Within HSE06, ordered Mg<sub>1.5</sub>Hg<sub>0.5</sub>Ag (space group P4/mmm, tetragonal) (remark: doubtful: it includes the strain energy of another functional's geometry) is found to have a formation energy of -0.24 eV/atom.
SiNH6F (space group R3m) (at 2 GPa) was studied in HSE06+D3, where its lattice constant a equals 4.489 Å, its density equals 1.342 g/cm³, its mean distance to the nearest neighbour equals 1.294 Å, its longest distance from H to its first shell of neighbours equals 1.466 Å and its change in volume equals -9.694 %.
Within PBEsol, BiTi<sub>2</sub>Sb<sub>3</sub> (space group Fmm2, orthorhombic) (-0.5% biaxial strain in the (001) plane) is found to have a volume of 21.4 Å³/atom.
Within PBEsol, Bi<sub>3</sub>Sr<sub>7</sub>O<sub>2</sub> (space group I4/mmm, tetragonal) is found to have an elastic constant C33 of 34.55 GPa, an elastic constant C44 of 22.30 GPa, a Poisson's ratio (Hill average) of 0.275, a longitudinal speed of sound in a polycrystal of 3.225 km/s, a transverse speed of sound in a polycrystal of 1.798 km/s and an elastic Debye temperature of 193.0 K.
Pb4SSeTe2 (space group Imma) (Imma ordering, 62% unlike pairs) was studied in PBEsol, where its energy relative to the Cmmm order equals -10.78 meV/atom.
Within r2SCAN, Co<sub>2</sub>IrRu<sub>3</sub>Ti<sub>2</sub> (space group Pmm2, orthorhombic) is found to have a density of states within about 0.2 eV of the Fermi level of 0.959 states/eV per atom, a spin polarisation near the Fermi level of -14.78 % and a largest spin moment on one atom of 1.782 μB.
Sr<sub>2</sub>SbI (space group R-3m, rhombohedral) was studied in PBEsol, where its mean electron effective mass equals 0.36 m_e.
C<sub>17</sub>H<sub>15</sub>NO<sub>4</sub> (space group P1, triclinic) (-2% biaxial strain in the (001) plane) was studied in r²SCAN+D3(BJ), where its volume equals 9.2 Å³/atom. In experiments on unstrained C17H15NO4 (P1), the volume is 10.02 Å³/atom (293 K, diffraction).
Hg4STe3 (space group P-43m) (+1.5% biaxial strain in the (001) plane) was studied in r2SCAN, where its energy relative to the unstrained cell equals 1.451 meV/atom and its mean in-plane stress, positive in tension equals 0.509 GPa.
MnP<sub>2</sub>Se<sub>2</sub> (space group P-3m1, trigonal) was studied in LDA (remark: doubtful: it includes the strain energy of another functional's geometry), where its formation energy equals 0.14 eV/atom.
Within HSE06, Mn<sub>8</sub>P<sub>2</sub>Sb<sub>5</sub>As (space group Cm, monoclinic) is found to have a theoretical band gap of 0.00 eV.
Sc<sub>2</sub>Sr<sub>3</sub>O<sub>6</sub> (space group I4/mmm, tetragonal) was studied in MACE-MPA-0 (machine-learned potential), where its volume equals 15.4 Å³/atom.
Within r²SCAN+rVV10, AuYO<sub>3</sub> (space group R-3c, rhombohedral) is found to have a theoretical band gap of 0.00 eV.
Within rMS-RPBEl, ZrPd6Bi (space group P4/mmm) is found to have a volume of 16.5 Å³/atom.
Within r2SCAN, ordered Mg<sub>0.25</sub>Cd<sub>0.75</sub>O (space group P-4m2, tetragonal) is found to have a volume of 15.2 Å³/atom.
Al<sub>2</sub>GaCo (space group Cmcm, orthorhombic) was studied in AM05 (remark: doubtful: it includes the strain energy of another functional's geometry), where its formation energy equals -0.32 eV/atom.
SnSSe (space group P6<sub>3</sub>mc, hexagonal) was studied in DD-RSH-CAM, where its theoretical smallest direct gap equals 1.902 eV.
Within r2SCAN, Zn<sub>2</sub>SnCdTe<sub>4</sub> (space group Aem2, orthorhombic) (remark: doubtful: it includes the strain energy of another functional's geometry) is found to have an energy relative to the I-4 order of 3.099 meV/atom.
Al<sub>2</sub>Ru<sub>2</sub>Ce<sub>2</sub>C (space group C2/m, monoclinic) (-1% uniaxial strain along [100]) was studied in PBEsol, where its lattice constant a equals 10.66 Å, its lattice constant b equals 4.261 Å, its lattice constant c equals 7.064 Å, its density equals 7.165 g/cm³, its mean distance to the nearest neighbour equals 2.275 Å and its shortest distance from Al to its first shell of neighbours equals 2.459 Å.
Within PBEsol, Hg<sub>3</sub>BeSe<sub>2</sub>Te<sub>2</sub> (space group Cmm2, orthorhombic) is found to have a formation energy of -0.23 eV/atom.
Within PBEsol, Co<sub>2</sub>Ta (space group Fd-3m, cubic) (at 12 GPa) is found to have a volume of 11.7 Å³/atom. In experiments on Co2Ta (Fd-3m) at ambient pressure, the volume is 12.59 Å³/atom (diffraction).
NbPd2Al (space group P63/mmc) was studied in HSE06 (remark: doubtful: it includes the strain energy of another functional's geometry), where its formation energy equals -0.59 eV/atom.
barium selenide (BaSe) (space group P6<sub>3</sub>/mmc, hexagonal) was studied in HSE12s, where its theoretical band gap equals 2.43 eV. In experiments on BaSe (NaCl structure, Fm-3m), the band gap is 3.42 eV (2 K, indirect, X-Gamma).
Within vdW-DF-cx, AlIn<sub>4</sub>AsSb<sub>4</sub> (space group R3m, rhombohedral) is found to have a density of states within about 0.2 eV of the Fermi level of 0.041 states/eV per atom.
VMnFeGa (space group F-43m) was studied in PBEsol, where its volume equals 11.5 Å³/atom.
2H-niobium disulfide (started as trigonal prismatic (2H)) was studied in HSE06+D3(BJ), where its formation energy equals -1.25 eV/atom. As measured, NbS2 (phase not stated) has a formation enthalpy of -356 kJ/mol (298.15 K).
C<sub>4</sub>H<sub>12</sub>I<sub>4</sub>N<sub>2</sub> (space group P-1, triclinic) (at 8 GPa) was studied in r²SCAN+SOC, where its theoretical band gap equals 1.44 eV.
Cd3HgSe4 (space group Pm) (-3.6% biaxial strain in the (100) plane) was studied in r2SCAN, where its volume equals 28.0 Å³/atom.
ZrNH (space group P4<sub>2</sub>22, tetragonal) was studied in SevenNet-l3i5 (machine-learned potential), where its energy relative to the F-43m order equals 163.8 meV/atom.
Within r²SCAN+D3(BJ), Sb<sub>4</sub>TeSe<sub>3</sub>Cl<sub>4</sub> (space group P3m1, trigonal) is found to have a theoretical band gap of 1.24 eV.
Within SCAN+rVV10, CsCl-type lead selenide is found to have a volume of 26.1 Å³/atom. As measured, PbSe (Fm-3m) has a volume of 28.45 Å³/atom (120 K, diffraction).
Within r2SCAN, ordered Li<sub>3</sub>As<sub>0.5</sub>Sb<sub>0.5</sub> (space group P-6m2, hexagonal) is found to have an elastic Debye temperature of 394.2 K.